Crystal & Symmetry & System & experiment & Functional & Remark & Highest-frequency Γ mode without LO–TO splitting [cm-1] \\
\hline
Rb$_2$ZrCl$_2$Br$_4$ & #12 & uniaxially strained by -2% along [010] & - & r2SCAN meta-GGA & without LO-TO splitting & 301 \\
Ir$_4$PdAuZn$_6$ & #139 & uniaxially strained by +1% along [001] & - & DFT (PBEsol) & without LO-TO splitting & 239 \\
Ni$_4$AgSb & #12 & - & - & MACE-MPA-0 (machine-learned potential) & without LO-TO splitting & 222 \\
Cd3InAlS6 & R3m & - & - & rVV10 & without LO-TO splitting & 357 \\
1T-TiSe$_2$ & - & +3.6% [11-20] uniaxial strain, lateral dimensions fixed & - & rVV10 & without LO-TO splitting & 267 \\
MgCu2GeTe4 & I-42m & at 4 GPa & - & r2SCAN meta-GGA & without LO-TO splitting & 290 \\
TaAu & #67 & P = 20 GPa & - & r2SCAN meta-GGA & without LO-TO splitting & 216 \\
MoCu & P4/mmm & - & - & DFT (PBEsol) & without LO-TO splitting & 257 \\
YPdAs & #216 & - & - & DFT-LDA & without LO-TO splitting & 196 \\
NiCu2 & P-3m1 & +2.25% uniaxial strain along [11-20], other dimensions held & - & DFT (PBEsol) & without LO-TO splitting & 258 \\
Ag2ZnSiS2Se2 & Fmm2 & - & - & PET-OMat-S (machine-learned potential) & without LO-TO splitting & 446 \\
CsMgZnBO$_3$Br$_2$ & #146 & - & - & SevenNet-l3i5 (machine-learned potential) & without LO-TO splitting & 1207 \\
In$_5$P$_3$As$_2$ & #44 & - & - & PET-MAD-S 1.6+D3(BJ) (machine-learned potential) & without LO-TO splitting & 334 \\
ScGe$_2$ & #63 & - & - & PET-OMAD-S (machine-learned potential) & without LO-TO splitting & 271 \\
La$_2$InGa$_3$Al$_4$ & #38 & +1.6% [001] uniaxial strain, lateral dimensions fixed & - & SevenNet-l3i5 (machine-learned potential) & without LO-TO splitting & 262 \\
Ti$_2$PdAl$_3$ & #166 & - & - & HSE12s & without LO-TO splitting & 513 \\
Ba$_2$CuAuO$_4$ & #123 & (100)-plane biaxial strain: -3% & - & HSE06 hybrid DFT & doubtful: the cells may be in different spin or electronic states, so their differences needn't come from the stated change; without LO-TO splitting & 645 \\
AgCu$_2$SbTe$_4$ & #121 & P = 4 GPa & - & r2SCAN meta-GGA & without LO-TO splitting & 200 \\
YRu$_2$P$_2$ & #139 & - & - & r2SCAN meta-GGA & without LO-TO splitting & 415 \\
BiSeBr & #186 & - & BiSeBr (Pnma): highest zone-centre phonon 180 cm⁻¹ (film, Raman) & r2SCAN+D3(BJ) & without LO-TO splitting & 192 \\
SnGe$_5$Si$_2$ & #156 & - & - & r2SCAN meta-GGA & without LO-TO splitting & 467 \\
Fe$_9$Ge & #12 & - & - & r2SCAN meta-GGA & without LO-TO splitting & 319 \\
Sr$_2$GaNbO$_6$ & #87 & - & - & r2SCAN meta-GGA & without LO-TO splitting & 835 \\
Cu$_6$ZnAl & #187 & - & - & PET-OMAD-S (machine-learned potential) & without LO-TO splitting & 300 \\
LaYCu$_2$Ge$_2$ & #164 & - & - & DFT (PBEsol) & without LO-TO splitting & 229 \\
ZnAlSbTe & R3m & -2% uniaxial strain along [1-100] & - & DFT (PBEsol) & without LO-TO splitting & 323 \\
Ra$_2$AuInO$_4$ & #123 & (110)-plane biaxial strain: +0.75% & - & r2SCAN meta-GGA & without LO-TO splitting & 618 \\
Sc$_2$Zr$_2$FeRuCo$_2$ & #107 & (001)-plane biaxial strain: +1.2% & - & r2SCAN meta-GGA & without LO-TO splitting & 308 \\
PdPtSn$_2$S$_8$ & #2 & (100)-plane biaxial strain: +1.2% & - & r2SCAN+D3(BJ) & without LO-TO splitting & 340 \\
TaIrNi & #194 & - & - & PET-OMat-S (machine-learned potential) & without LO-TO splitting & 228 \\
Zn$_2$GaPN$_4$ & #82 & under biaxial strain of +3% in the (001) plane, other dimensions fixed & - & PET-MAD-S 1.6 (machine-learned potential) & without LO-TO splitting & 814 \\
ZrPtSe$_2$Te$_2$ & #156 & uniaxially strained by +1.5% along [11-20] & - & r2SCAN+D3(BJ) & without LO-TO splitting & 240 \\